Simulation summary

[HISS] LaCuOSe (P4/nmm), based on the r2SCAN crystal structure: calculated min. direct gap = 3.17 eV [measured: band gap = 2.8 eV (direct)]
[r2SCAN+rVV10] Heusler Co2TiAl (Fm-3m) (remark: in its own antiferromagnetic order): magnetic moment = 0.00 μ_B/atom [measured: saturation moment per atom = 0.177 μB (at 4.2 or 5 K)]
[DFT (LDA)] α-CeC2: a-axis length = 3.679 Å, cell parameter along the c axis = 6.219 Å [measured: a = 3.878, c = 6.488 Å]
[RPBE] defect stannite HgIn2Te4: second-order elastic constant C33 = 24.6 GPa, second-order elastic constant C44 = 12.7 GPa, second-order elastic constant C66 = 18.8 GPa [measured: C33 = 44.7 GPa (defect stannite, single crystal, ultrasonic pulse superposition), C44 = 21.4 GPa (defect stannite, single crystal, 77 K or room temperature, ultrasonic pulse superposition), C66 = 24.1 GPa (defect stannite, single crystal, ultrasonic pulse superposition)]
[r2SCAN0] NdGaO3 (Pnma): cell volume per atom = 11.3 Å3/atom [measured: volume = 11.44 Å³/atom (diffraction)]
[PBEsol, Reuss's bound at 300 K, on the crystal relaxed again in that] zinc blende CdTe: bulk modulus B_0 = 40 GPa [measured: bulk modulus = 42.4 GPa]
[RPBE] cubic BaZrO3: heat of formation = -3.10 eV atom⁻¹ [measured: formation enthalpy = -1779.5 kJ/mol (298 K)]
[LAK] double perovskite Ba2NiWO6: a-axis length = 8.159 Å [measured: a = 8.06 Å (powder, diffraction)]
[DFT-r2SCAN] MnIrSn (F-43m): cell volume per atom = 19.3 Å3/atom [measured: volume = 19.69 Å³/atom (diffraction)]
[LAK] EuPd2Si2 (I4/mmm): cell volume per atom = 18.4 Å3/atom
[BLYP] rock salt EuTe: spin moment at the Eu site = 6.90 μ_B [measured: ordered moment = 6.94 μB (NaCl type, for Eu, extrapolated to 0 K)]
[revPBE+D3] lawsonite (CaAl2Si2O7(OH)2·H2O) (Cmcm): cell volume per atom = 8.9 Å3/atom [measured: volume = 8.90 Å³/atom (diffraction)]
[rVV10] beta-SrCN2: a-axis length = 3.963 Å, cell parameter along the c axis = 15.218 Å [measured: a = 3.973, c = 15.028 Å (293 K, diffraction)]
[r2SCAN+U] CeMoO4Cl (Pc): spin moment at the Ce site = 0.95 μ_B, spin moment at the Mo site = 0.01 μ_B
[PBE+D3] rock-salt NaCl (Fm-3m): optical dielectric constant = 2.53 [measured: electronic permittivity = 2.2]
[r2SCAN+rVV10] Ag2PdO2 (Immm): cell volume per atom = 13.3 Å3/atom [measured: volume = 13.56 Å³/atom (diffraction)]
[MACE-MPA-0 (a learned potential that was trained on PBE), at its own relaxed structure and not DFT's] Co2FeGa (Fm-3m): heat of formation = -0.23 eV atom⁻¹ [measured: formation enthalpy = -103 kJ/mol (give or take 0.027, at 298 K, by direct synthesis calorimetry)]
[vdW-DF3-opt2] AgSbO3 (Fd-3m): calculated min. direct gap = 0.16 eV [measured: optical gap = 2.3 eV (at room temperature, by spectroscopic ellipsometry, on a polished pressed pellet)]
[DFT-HSE06] SrSn2Se4 (Fdd2), geometry from r2SCAN plus rVV10 nonlocal correlation (remark: it relaxed far from the starting structure): calculated E_gap = 1.90 eV
[revTPSS] rock salt KCl (Fm-3m): bulk modulus B_0 = 16 GPa [measured: bulk modulus = 19.7 GPa (4.2 K)]
[rVV10] chalcopyrite ZnGeAs2: bulk modulus B_0 = 57 GPa
[r2SCAN+rVV10] alpha-Ti: second-order elastic constant C33 = 201 GPa, second-order elastic constant C44 = 52.6 GPa, second-order elastic constant C66 = 51.8 GPa [measured: C33 = 180.7 GPa (hcp, single crystal, 298 K), C44 = 46.27 GPa (hcp, single crystal, 298 K), C66 = 35.2 GPa (hexagonal, single crystal, 298 K)]
[MS2] Ni3TeO6 (R3): a-axis length = 5.097 Å, cell parameter along the c axis = 13.766 Å [measured: a = 5.106, c = 13.762 Å (295 K, X-ray powder diffraction)]
[DFT-r2SCAN] Ca2InNbO6 (P21/c) (remark: of the electrons alone, at long wavelengths): birefringence δ = 0.0266
[DFT-r2SCAN] tetragonal BiOBr: a-axis length = 3.925 Å, cell parameter along the c axis = 8.542 Å [measured: a = 3.916, c = 8.077 Å (PbFCl type)]
[DFT-r2SCAN] TeI4 (I41/amd): cell volume per atom = 45.6 Å3/atom
[DFT-r2SCAN] TiOCl (Pmmn): b-axis lattice constant = 3.768 Å, cell parameter along the c axis = 8.305 Å [measured: b = 3.38, c = 8.03 Å (orthorhombic FeOCl type, single crystal, x-ray diffraction, on the paper's own axes)]
[BEEF-vdW] K2Si2O5 (Cc): a-axis length = 16.629 Å, b-axis lattice constant = 11.459 Å, cell parameter along the c axis = 10.102 Å, β angle = 115.90 deg
[RPBE] orthorhombic CsPbBr3 (Pnma): a-axis length = 8.670 Å, b-axis lattice constant = 12.192 Å, cell parameter along the c axis = 8.547 Å [measured: a = 8.206, b = 8.258, c = 11.757 Å (orthorhombic perovskite, 300 K, Pbnm setting, powder XRD, on the paper's own axes)]
[LAK] Zn2P2S6 (C2/m): cell volume per atom = 21.0 Å3/atom
[revPBE] Cr23C6 (Fm-3m): calculated E_gap = 0.00 eV [measured: band gap = 0 eV (metallic, no gap)]
[DFT-PBE] NbMn2 (P63/mmc): cell volume per atom = 13.2 Å3/atom